## Sb₂Se₂Te [R3̄m, No. 166]
r²SCAN+rVV10 results
computed band gap: 0.5 eV

## BiIn₂Se [P3̄m1, No. 164]
HSE06 results
remark: without spin-orbit coupling
computed band gap: 0.0 eV

## Ge₂MnSe₄ [Pnma, No. 62]
HSE06 results
computed band gap: 1.5 eV

## Hg₂NpO₄ [C2/c, No. 15]
HSE06 results
computed band gap: 2.2 eV

## AgCuGeHgS₄ [I4̄, No. 82]
HSE06 results
computed band gap: 1.1 eV

## CdIn2GeAs4 [I-42m]
r²SCAN+rVV10 results
computed band gap: 0.1 eV

## HfO₆Ti₂ [C2/m, No. 12]
HSE06 results
computed band gap: 4.7 eV

## CaCl₃K [Pnma, No. 62]
HSE06 results
computed band gap: 7.1 eV

## RhAsTe [P213]
DD-RSH-CAM with spin-orbit coupling results
computed band gap: 0.8 eV

## ordered SrZr₀.₇₅Ti₀.₂₅O₃ [P1̄, No. 2]
HSE06 results
computed band gap: 4.3 eV

## β-BiO₄Ta
HSE06 results
computed band gap: 4.1 eV
measured: band gap = 3.06 eV (powder, UV-vis diffuse reflectance)

## ClGeO₃Tb [C2/m, No. 12]
r2SCAN results
remark: 4f levels left out
computed band gap: 4.9 eV

## Cu8Al7BO16 [R-3m]
B3LYP results
computed band gap: 3.6 eV

## GdI₆Lu [R3, No. 146]
r²SCAN+rVV10 results
computed band gap: 2.5 eV

## BiCuO₂ [P2₁/m, No. 11]
HSE06 results
computed band gap: 1.8 eV

## La3NbO7 [Pnma]
HSE06 results
computed band gap: 4.5 eV
measured: La3NbO7 (phase not stated): band gap = 3.9 eV (powder)

## MgCdZn2Se4 [I-4]
HSE06 results
computed band gap: 2.5 eV

## PrAsO3 [P21/m]
r2SCAN results
remark: 4f levels left out
computed band gap: 3.2 eV

## AlNOZn [Pmc2₁, No. 26], start: r²SCAN
GW (G0W0 from r²SCAN) results
computed band gap: 4.1 eV

## Sr3Ag4Zn4 [Immm]
r2SCAN results
computed band gap: 0.0 eV

## ZnAlSbTe [R3m]
DD-r²SCANH with spin-orbit coupling results
computed band gap: 2.0 eV

## Ac2Cu3 [Cmcm]
r2SCAN results
computed band gap: 0.0 eV

## CaMg₈Ni₄ [I4/mmm, No. 139]
r2SCAN results
computed band gap: 0.0 eV

## beta-PbO [Pbcm]
HSE06 results
computed band gap: 2.9 eV
measured: band gap = 2.7 eV (β-PbO massicot, orthorhombic)

## O₂₈RuSi₇Y₈ [Cm, No. 8]
r²SCAN0 results
computed band gap: 4.3 eV

## FTl [Pbcm, No. 57]
HSE06 results
computed band gap: 3.6 eV

## Gd(OH)2Cl [P21/m]
HSE06 results
computed band gap: 6.2 eV

## ordered ZnTe₀.₂Se₀.₈ [I4̄m2, No. 119]
HSE06 results
computed band gap: 2.1 eV

## Cu₂MgS₂Se₂Si [C2, No. 5]
HSE06 results
computed band gap: 2.5 eV

## InO₃Rh perovskite
HSE06 results
computed band gap: 2.2 eV

## ordered AgGaTe₀.₅S₁.₅ [C2, No. 5]
an optimally tuned hybrid with spin-orbit coupling results
computed band gap: 2.3 eV

## MgO₂ [Pa3̄, No. 205]
r²SCAN+rVV10 results
computed band gap: 4.7 eV
measured: MgO2 (Pa-3): optical gap = 4.41 eV (nanostructure, UV-Vis absorption)